Calculated properties

| Compound | Symmetry | Functional | C33 [GPa] | C44 [GPa] | C66 [GPa] | experiment |
|---|---|---|---|---|---|---|
| Li2B4O7 | I41cd | B3LYP | 44.2 | 58.2 | 56.9 | C33 = 55.4 GPa (tetragonal), C44 = 57.5 GPa (single crystal, 298 K, plate resonance), C66 = 46.4 GPa (tetragonal) |
| tungsten tetraboride (WB4) | P63/mmc | vdW-DF-cx | 973 | 160 | 217 | - |
| rock-salt vanadium(III) nitride | Fm-3m | HSE06+D3 | 732 | 153 | 153 | VN (Fm-3m): C44 = 133 GPa (film, line-focus acoustic microscopy) |
| YAG (Y3Al5O12) | Ia-3d | MS2 | 331 | 112 | 112 | C44 = 115 GPa (garnet, single crystal, 298 K) |